Computed values

We ran r²SCANh on AlTaO4 [P-4m2] and found that its theoretical lowest direct band-gap energy E_dir is 4.235 eV.

When SrAg4Sb2 [R-3m] is calculated with revPBE, the V/N is 25 Å³/atom. In experiments on it, the volume is 23.19 Å³/atom (295 K, diffraction).

When C15 TiCo2 [Fd-3m] (-1.5% uniaxial strain along [001]) is calculated with PBE, the V/N is 12 Å³/atom. Experimentally, unstrained TiCo2 (Fd-3m) has a volume of 12.55 Å³/atom (diffraction).

We ran PBE on Co3NiSi8 [Pmmm] (under uniaxial strain of +1% in the [001] direction) and found that its a is 3.795 Å, its cell length b is 5.346 Å, its length of lattice vector c is 7.653 Å, its ρ_calc is 4.921 g cm⁻³, its nearest-neighbor distance averaged over all atoms is 2.316 Å and its minimum first-shell coordination distance d_min of Co is 2.310 Å.

When Mg3Zn2Cd3Se8 [Pm] is calculated with r2SCAN, the average Se-site bond length (4 nearest neighbors) is 2.576 Å.

We ran LDA on ZrPtS4 [P2/m] (under biaxial strain of -4.5% in the (100) plane, other dimensions fixed) and found that its strain energy is 46.20 meV/atom and its average in-plane normal stress (+ tensile, − compressive) is -9.586 GPa.

We ran r2SCAN on K4ZnBiAs [R3m] (+1% biaxial strain in the (10-10) plane, other dimensions held) and found that its theoretical lowest direct band-gap energy E_dir is 0.866 eV.

We ran LDA on monoclinic AgO (remark: doubtful) and found that its ΔH_f is -0.3 eV/atom. Measurements on AgO (P21/c) find a formation enthalpy of -12 kJ/mol.